Within r²SCAN+U, VLi2F4 (space group #65) is found to have an E_f of -3.00 eV/atom.

InGdCs2O4 (space group #4) was studied in r2SCAN, where its E_f equals -2.21 eV/atom.

As measured, Cu2Ni3La (P6/mmm) has a formation enthalpy of -128.3 kJ/mol, or -0.2216 eV/atom (298 K). Within r2SCAN, Cu2Ni3La (space group #191) is found to have an E_f of -0.22 eV/atom.

Within r2SCAN, VMn2F6 (space group #60) is found to have an E_f of -2.94 eV/atom.

Ta2Hf3Mg2O13 (space group #2) (NM calculation) was studied in HSE06, where its E_f equals -3.15 eV/atom.

TaNa3Te4 (space group #215) was studied in PBE, where its E_f equals -0.62 eV/atom.

Experimentally, NiLiO2 (R-3m) has a formation enthalpy of -593.2 kJ/mol (powder, 298 K, high-temperature oxide melt drop solution calorimetry). Within r2SCAN, NiLiO2 (space group #141) is found to have an E_f of -1.52 eV/atom.

Within r2SCAN, Bi2ZnMgCa (space group #156) is found to have an E_f of -0.54 eV/atom.

Within r2SCAN, ZnAuY (space group #44) is found to have an E_f of -0.73 eV/atom.

Within r²SCANh, AgZn3BS5 (space group P1) is found to have an E_f of -0.73 eV/atom.

Within PBE, In2ZnS4 (space group #8) is found to have an E_f of -0.58 eV/atom.

Ba2RuCl6 (space group Fm-3m) was studied in r²SCAN+rVV10, where its E_f equals -2.22 eV/atom.